- Pt8 Si1 in Cmmm: r²SCAN, from the optical spectrum plasma frequency of the Drude term 5.61 eV
- ThBe2Sn2 in P-3m1: r²SCAN net spin moment 0.00 Bohr magnetons per atom
- Mg2 Rb1 Sb2 in I4/mmm: r²SCAN optical transmission window width above the lowest-energy plasmon 0.00 eV, width of the photon-energy interval showing hyperbolic behaviour 0.00 eV, C* value in CIELAB colour space 6, lightness L* 59, color coordinate a* 6, b* value -2
- Ac2 Ga1 Lu1 O6 in Fm-3m: r²SCAN mass density 9.66 g cm⁻³, signed distance to the hull of all other phases (positive above) 82 meV/atom, energy of cohesion 6.41 eV per atom
- Au1 In1 S2 in R-3m: r²SCAN+rVV10 net spin moment 0.00 Bohr magnetons per atom
- Na1 O3 Ta1 in R3c: r²SCAN mean atomic volume 11.8 A^3/atom [measured: Na1 O3 Ta1 (Pnma): volume 12.54 Å³/atom (diffraction)]
- As1 O3 Sb1 in Pca2_1: r²SCAN+rVV10 mean atomic volume 16.0 A^3/atom [measured: As1 O3 Sb1 (P21/c): volume 16.22 Å³/atom (diffraction)]
- Zn2P2Se6 in R-3: r²SCAN+rVV10 separation ΔE between the top valence band and the next lower band at the hole band edge 0.67 eV, minimum energy separation to the next conduction band for states near the CBM 0.80 eV, minimum energy spacing between the highest and second-highest valence bands near the band edge 0.39 eV, mean valence-band hole mass parallel to the layers 0.46 m0
- Au1 Zn2 in Fd-3m: r²SCAN net spin moment 0.00 Bohr magnetons per atom
- Bi2 Li3 Y1 in P-3m1: r²SCAN formation energy from the elements -0.81 eV per atom
- NaCaAl4 in F-43m: r²SCAN net spin moment 0.00 Bohr magnetons per atom
- Th3Pa2Sb4 in P63/mcm: r²SCAN+rVV10 (remark: the magnetic order is undecided) largest local moment 0.68 μB, saturation magnetic polarisation Js 0.00 T, magnitude of the spin polarisation P at the Fermi energy 0.0 %, energy change from FM to the most stable non-FM ordering -2 meV per magnetic atom
- Ba1 H6 Na1 Rh1 in F-43m: r²SCAN static dielectric constant ε0 9.5
- Li1 Mn1 Sb1 in P4/nmm: HSE calculated bandgap energy 1.01 eV
- Ag1 Cd1 P2 Sc1 in P3m1: r²SCAN+rVV10 mass density 5.68 g cm⁻³, energy of cohesion 3.79 eV per atom
- Al1 F6 Lu1 in R-3: HSE calculated bandgap energy 9.76 eV
- ordered Hf0.25Zr0.75Fe2 in R3m: r²SCAN net spin moment 1.20 Bohr magnetons per atom
- ordered Cs0.5K2.5OI in P4/mmm: r²SCAN+rVV10 mean atomic volume 31.0 A^3/atom
- ordered Ba0.5Ca0.5CO3 in R-3: GGA-PBEsol net spin moment 0.00 Bohr magnetons per atom
- LuIn4P5S20 in C2: r²SCAN+rVV10 static dielectric constant ε0 9.2
- NaScMo2O8 in P-3m1: r²SCAN static dielectric constant ε0 9.5
- Al1 Se2 Tl1 in I4/mcm: r²SCAN net spin moment 0.00 Bohr magnetons per atom
- Cl1 Ga1 Sb1 in P-3m1: r²SCAN+rVV10 net spin moment 0.00 Bohr magnetons per atom
- Ba4 Ge1 O12 Ti3 in R3m: r²SCAN r2SCAN-calculated ε_inf 5.31
- Te1 Zn1 Zr1 in P4/nmm: r²SCAN+rVV10 width of the photon-energy interval showing hyperbolic behaviour 0.00 eV, C* value in CIELAB colour space 6, lightness L* 69, color coordinate a* 5, b* value -2, lowest principal plasma energy 3.03 eV
- Nb1 Ni1 P2 in Pnma: r²SCAN mean atomic volume 13.7 A^3/atom [measured: volume 13.78 Å³/atom (diffraction)]
- Ba3 O6 Te1 in R-3: G0W0 with spin-orbit coupling calculated bandgap energy 5.87 eV
- Ba1 Pd3 Tl2 in P6mm: r²SCAN mass density 10.49 g cm⁻³, signed distance to the hull of all other phases (positive above) -27 meV/atom, energy of cohesion 3.57 eV per atom, total DOS at the Fermi energy 0.29 per eV per atom
- PbMg2F6 in P-31m: r²SCAN+rVV10 net spin moment 0.00 Bohr magnetons per atom
- Br1 N1 O3 in P2_1/m: HSE calculated bandgap energy 4.11 eV
- Sb1 Ta1 in P-6m2: PBEsol, Reuss's bound at 300 K PBEsol Reuss bulk modulus KR at 300 K 132 GPa
- NiVO3 in P-1: r²SCAN+U net spin moment 0.00 Bohr magnetons per atom